According to rigid-ion Morse (force field), scandium aluminate (space group R3c) (pressurized to 7.5 GPa) has a volume per atom of 9.7 Å³ per atom. In experiments on ScAlO3 (Pnma) at ambient pressure, the volume is 9.30 Å³/atom (diffraction). At the DFT (PBE) level, PtPdGeSi (space group Pmc2_1) shows a volume per atom of 16.0 Å³ per atom. According to DFT (r2SCAN), Zr3TaSi8 (space group C222) has a volume per atom of 16.0 Å³ per atom. At the PBE+D3(BJ) level, Ti2CS2 (space group I4/mmm) (pressurized to 4 GPa) shows a volume per atom of 15.3 Å³ per atom. According to PET-OMat-S (machine-learned potential), GeSi3C3Sn (space group P3m1) (+2.4% (11-20) biaxial strain) has a volume per atom of 14.7 Å³ per atom. According to DFT (PBE), ordered Ta0.5Nb0.5N (space group P3m1) has a volume per atom of 10.8 Å³ per atom. At the PBE+D3(BJ) level, NbAsBr (space group P3m1) shows a volume per atom of 21.1 Å³ per atom. According to PET-OMat-S+D3(BJ) (machine-learned potential), BiSbTe3 (space group R3m) (50% unlike-species pairs, R3m ordering) has a volume per atom of 32.9 Å³ per atom. At the PET-MAD-S 1.6 (machine-learned potential) level, wurtzite CdSe (space group P63mc) (-1.6% biaxial strain in the (0001) plane) shows a volume per atom of 28.3 Å³ per atom. As measured, unstrained CdSe (P63mc) has a volume of 28.05 Å³/atom (diffraction). According to DFT (PBE), Mg2ZrSiO6 (space group R3) has a volume per atom of 10.2 Å³ per atom. According to DFT (PBEsol), Sc2ZrAs2Se2 (space group Pmmm) (+1.5% (010) biaxial strain) has a volume per atom of 22.5 Å³ per atom. According to SevenNet-0 (machine-learned potential), ThSbTe (space group P4/nmm) (-2% (100) biaxial strain) has a volume per atom of 29.7 Å³ per atom. At the DFT (PBE) level, SnCdTeSe (space group C2) shows a volume per atom of 28.7 Å³ per atom. At the DFT (r2SCAN) level, ordered Ga0.5Al0.5N (space group P3m1) shows a volume per atom of 11.1 Å³ per atom. According to MACE-MPA-0 (machine-learned potential), ordered HgSe0.5S0.5 (space group P-4m2) has a volume per atom of 29.1 Å³ per atom. According to DFT (PBEsol), CdZnO2 (space group P3m1) (-1% biaxial strain in the (0001) plane) has a volume per atom of 13.8 Å³ per atom. According to PET-OMat-S (machine-learned potential), LaPd2As2 (space group I4/mmm) has a volume per atom of 19.9 Å³ per atom. According to PET-OMat-S (machine-learned potential), CdSnO2 (space group P4mm) has a volume per atom of 18.4 Å³ per atom. At the MACE-MPA-0 (machine-learned potential) level, Zr3N2O3 (space group Cmc21) shows a volume per atom of 14.8 Å³ per atom. At the r²SCAN+rVV10 level, TaN (space group P63/mmc) shows a volume per atom of 10.7 Å³ per atom. Measurements on it find a volume of 9.89 Å³/atom (diffraction). At the PBE+D3(BJ) level, Li2AuF5 (space group Cmcm) shows a volume per atom of 14.7 Å³ per atom. At the r²SCAN+rVV10 level, Hf2TaNbN4 (space group Pmm2) shows a volume per atom of 11.1 Å³ per atom. At the DFT (r2SCAN) level, Si8C3Ge5 (space group Pm) (at 8 GPa) shows a volume per atom of 16.1 Å³ per atom. At the PET-MAD-S 1.6 (machine-learned potential) level, ordered In0.5Ga0.5Te0.5Se0.5 (space group P2/m) (-0.8% uniaxial strain parallel to [001]) shows a volume per atom of 25.5 Å³ per atom. At the rigid-ion Morse (force field) level, magnesium metasilicate (space group C2/m) (+4.5% (001) biaxial strain) shows a volume per atom of 10.9 Å³ per atom. In experiments on unstrained MgSiO3 (Pbca), the volume is 10.39 Å³/atom (diffraction). According to MACE-MPA-0 (machine-learned potential), PbSbAsO6 (space group P-31c) (-1.2% (0001) biaxial strain) has a volume per atom of 14.1 Å³ per atom. At the rigid-ion Morse (force field) level, ordered MgSn0.5Ge0.5O3 (space group R3) shows a volume per atom of 10.4 Å³ per atom. At the DFT-LDA level, Al2CoCu (space group P4/mmm) (+2.4% uniaxial strain parallel to [110]) shows a volume per atom of 11.7 Å³ per atom. At the DFT (PBEsol) level, SiO2 (space group Fd-3m) (-2.4% uniaxial strain along [111]) shows a volume per atom of 16.9 Å³ per atom. Experiment gives unstrained SiO2 (Fd-3m) a volume of 15.04 Å³/atom (diffraction). At the DFT (PBEsol) level, rutile magnesium fluoride shows a volume per atom of 10.9 Å³ per atom. Experiment gives it a volume of 10.88 Å³/atom (diffraction). At the DFT-LDA level, PtNi3 (space group Cmmm) shows a volume per atom of 11.5 Å³ per atom. At the PET-MAD-S 1.6 (machine-learned potential) level, ordered Cd0.4Hg0.2Zn0.4S (space group Cm) (+1% uniaxial strain parallel to [010]) shows a volume per atom of 23.1 Å³ per atom.